DFT results

Formula; Space group; System; Method; Result; experimental value
hexagonal YAlO3; #194; -; DFT (PBE); calculated band gap 3.76 eV; -
In3GaSe2S2; #156; (0001) biaxial strain, ε = +1.5%; r2SCAN+D3(BJ); electron effective mass 0.15 m₀; -
SnZnO2; #99; -; DFT-LDA; enthalpy of formation -1.28 eV/atom; -
ZnSnAs2; R3m; -; PET-OMat-S (machine-learned potential); enthalpy of formation -0.15 eV/atom; ZnSnAs2 (I-42d): formation enthalpy = -58.6 kJ/mol
Rb2PbClF6; #225; constrained to the Cs2PbClF6 lattice; r2SCAN meta-GGA; density of states N(E) averaged over approximately EF ± 0.2 eV 0.946 states/eV per atom; -
Y2AuP3; #187; -; PET-OMAD-S (machine-learned potential); lowest zone-center optical phonon frequency (negative if imaginary) -31.88 cm⁻¹; -
Co2Ge; #62; under uniaxial strain of -2.25% in the [100] direction; DFT (PBE); "lattice parameter a 4.924 Å; unit cell dimension b 3.856 Å; cell length c 7.258 Å; mass density 9.181 g/cc; ⟨dNN⟩ 2.377 Å; shortest Co nearest-neighbour distance 2.361 Å"; "Co2Ge (orthorhombic Co2Si-type, Pnma): a = 5.02, b = 3.82, c = 7.26 Å (XRD, on the paper's own axes); unstrained Co2Ge (hexagonal, P63/mmc): density = 8.91 g/cm³"
hexagonal CdS; -; -; DFT (PBEsol); hole eff. mass (directional harmonic avg.) 0.323 m₀; hole mass = 0.8 m_e (300 K)
CuInW2O8; C2/c; +6.75% shear strain between [001] and [010]; PET-OMat-S (machine-learned potential); "E_strain 11.17 meV/atom; shearing stress (τ) 4.306 GPa"; -
Mg2CdZnO4; #12; (100) biaxial strain, ε = +1%; HSE06+D3(BJ)-ATM; calculated band gap 2.31 eV; -
W4VN5; #87; -; SevenNet-l3i5 (machine-learned potential); incompressibility 291 GPa; -
Ga4Sb3As; Cm; +2% biaxial strain in the (001) plane, other dimensions held; MACE-MPA-0 (machine-learned potential); "E_strain 7.996 meV/atom; mean in-plane stress σ∥ (positive = tensile) 2.166 GPa"; -